crystal	symmetry	system	measured	method	V/N [Å³ per atom]
Rh₄SrB₄	Cmmm, No. 65	-	-	DFT (PBEsol)	13
Pd₃ZnO₇	R3̄, No. 148	-	-	DFT (r2SCAN)	12
güggenite (MgCu₂O₃)	-	-	volume 9.94 Å³/atom (diffraction)	r2SCAN+U	10
Sb₄SeS₅	Pmn2₁, No. 31	-	-	r2SCAN+rVV10	25
TmHF₂	P3̄m1, No. 164	-	-	DFT (r2SCAN)	13
TlRbCsAsTe₃	P2₁3, No. 198	-	-	r2SCAN+rVV10	40
CoLi₄H₅	I4/m, No. 87	-	-	DFT (r2SCAN)	7
Ca2AlSiAs	P63mc	no spin	-	hybrid DFT (HSE06)	24
SnPrNaSe₃	Imm2, No. 44	-	-	r2SCAN+rVV10	27
Cu2Te	Fm-3m	-	-	DFT (r2SCAN)	19
YCa₃Ge₂SbTeO₁₄	Pmna, No. 53	-	-	hybrid DFT (HSE06)	12
Al₄GeAs₂Se	P4̄2m, No. 111	-	-	DFT (r2SCAN)	23